Ba4PbBr10 (I4/m); DFT-HSE06; theoretical min. direct gap 4.811 eV
Y4SeS4 (C2/m); PET-MAD-S 1.6 (machine-learned potential) (remark: without LO-TO splitting); highest-frequency Γ mode without LO–TO splitting 302 cm-1
Fe5Co4Si3 (Imm2); SevenNet-0 (machine-learned potential); mean atomic volume 11.1 Å^3/atom
ZnHgAs2P2 (C2), C2 order with 83% unlike pairs; DFT-PBEsol; crystallographic density D_x 6.180 g cm⁻³; mean NN distance 2.379 Å; lattice parameter along the a axis 9.024 Å; b lattice parameter 7.338 Å; c lattice constant 8.892 Å; β (conventional cell) 119.3 °
FeSnAl (I4mm); DFT-r2SCAN; formation energy per atom 0.17 eV atom⁻¹
Mo2SSeTe2 (P3m1); rev-vdW-DF2; mean atomic volume 22.0 Å^3/atom
Li3MgMo2Pd18 (I4mm); DFT-PBEsol; mean atomic volume 14.4 Å^3/atom
SrNbF6 (Fm-3m); PET-MAD-S 1.6 (machine-learned potential); G_Hill 15.24 GPa; Hill Young's modulus E_H 41.44 GPa; elastic modulus C11 130.1 GPa; elastic modulus C12 8.52 GPa; elastic modulus C44 2.78 GPa; ν_VRH 0.359
Ti3RuCoCu (I4/mmm), I4/mmm chemical order, 100% hetero-pairs; DFT-r2SCAN; magnetic moment per atom 0.08 μB/atom
C24H15NF6O8S8 (P-1); r²SCAN+D3(BJ) (remark: doubtful: the cell isn't fully relaxed); lowest optical-branch frequency at the BZ center (negative for an imaginary mode) -881.3 cm-1
ZnBr3 (C2); PET-OMat-S (machine-learned potential); formation energy per atom -0.84 eV atom⁻¹
HfSc2Pt2Ag3 (Amm2), 10 GPa; MACE-MPA-0 (machine-learned potential); mean atomic volume 17.7 Å^3/atom
MnS6F2 (C2/m), biaxially strained by -3.6% in the (010) plane; MS2; largest atomic spin magnetic moment 4.403 Bohr magnetons
AlSe, sheet, +1% biaxial strain in its plane; DFT-PBEsol; EA 3.94 eV
anticotunnite Li2O, biaxially strained by -3% in the (100) plane; DFT-HSE06; theoretical energy band gap 8.12 eV; vs lab value: unstrained Li2O (Fm-3m): band gap 8.0 eV
Mg2Hg2SeTe3 (R3m); MACE-MPA-0 (machine-learned potential) (remark: without LO-TO splitting); highest-frequency Γ mode without LO–TO splitting 273 cm-1
FeRh2Zn (P4/mmm); DFT-PBEsol; average DOS within approximately ±0.2 eV of the Fermi level 0.427 states/eV per atom; average Fermi velocity 4.177 10⁵ m/s; spin polarization P close to the Fermi level 31.44 %; G_Hill 87.49 GPa; Hill Young's modulus E_H 231.1 GPa; elastic modulus C11 287.8 GPa
MnPdNi (C2/m), at 7.5 GPa; GAM; theoretical energy band gap 0.00 eV
LaGe (F-43m); DFT-r2SCAN; average DOS within approximately ±0.2 eV of the Fermi level 1.242 states/eV per atom; energy relative to the Cmcm phase 821.0 meV/atom
Sr4Te3S (Pm-3m); DFT (LDA); mean atomic volume 32.8 Å^3/atom
CdCoF5 (Immm), alternating spin-up and spin-down (110) planes; SCAN; magnetic moment per atom 0.00 μB/atom
Cu4Hg2SiGeS4Se4 (P1), -2.4% biaxial strain in the (010) plane; DFT-r2SCAN; mean atomic volume 20.6 Å^3/atom
Sr2PtPd3Ga4 (P-4m2); PET-OMat-S (machine-learned potential); G_Hill 15.60 GPa; Hill Young's modulus E_H 43.81 GPa; elastic modulus C11 110.3 GPa; elastic modulus C12 42.71 GPa; elastic modulus C13 72.35 GPa; elastic modulus C33 92.99 GPa
BaBi2Al2O7 (R32), -1% uniaxial strain along [0001]; TPSS; theoretical min. direct gap 3.619 eV
H4Hg2N2BrCl (Pmm2); DFT-HSE06; theoretical energy band gap 3.50 eV
Mn2Ag2AsS6 (C2/m), C2/m chemical order, 56% hetero-pairs; DFT-r2SCAN (remark: doubtful: the cells may differ in a second way, such as a distortion that only some of them made, so their differences needn't come from the stated change); largest atomic spin magnetic moment 3.993 Bohr magnetons
C14H18Ag2Cl4P2 (C2/m); HSE06+D3(BJ); theoretical min. direct gap 0.931 eV
SrNiSeO6 (P312), constrained to the SrNiTeO6 lattice; DFT-HSE06; theoretical min. direct gap 2.886 eV
Pb3TaZr2O9 (P-3m1); DFT-r2SCAN; mean atomic volume 14.1 Å^3/atom
Cr2Au5Si (Pbam); DFT-HSE06 (remark: not the ground state); average DOS within approximately ±0.4 eV of the Fermi level 0.282 states/eV per atom; spin polarization P close to the Fermi level 8.31 %; largest atomic spin magnetic moment 3.874 Bohr magnetons
ScAgSe2 (P-3m1), biaxially strained by +2.25% in the (10-10) plane; DFT-PBEsol; theoretical min. direct gap 0.960 eV
FeCuSi (Cmcm); SevenNet-0 (machine-learned potential); mean atomic volume 12.0 Å^3/atom